DFT results

Compound  Space group  Method  Result  experimental value
NaPbLaCl<sub>6</sub>  P-6  r2SCAN+rVV10  ΔE<sub>f</sub> -2.2 eV atom⁻¹  -
Ga<sub>3</sub>HfN<sub>4</sub>  P3m1  DFT (r2SCAN)  mean atomic volume 12 Å3/atom  -
Ba<sub>3</sub>Br<sub>4</sub>Cl<sub>4</sub>  C2/m  r2SCAN+rVV10  ΔE<sub>f</sub> -2.3 eV atom⁻¹  -
BSeBr  P21/c  r2SCAN+D4  net magnetic moment μ 0.0 Bohr magnetons per atom  -
RbHClF  Cm  DFT (r2SCAN)  ΔE<sub>f</sub> -1.9 eV atom⁻¹  -
Cs2PtSe2  Immm  DD-r2SCANH with spin-orbit coupling  offset of the lowest direct gap above the band gap computed with DD-r²SCANH 0.48 eV  -
Ruddlesden-Popper Ba2PbO4  I4/mmm  hybrid DFT (HSE06)  calculated E<sub>gap</sub> 2.4 eV  band gap 1.45 eV (powder, diffuse reflectance)
Sc<sub>3</sub>SnN  Pm-3m  isotropic Eliashberg theory in PBEsol  isotropic Migdal–Eliashberg critical temperature 0.2 K  -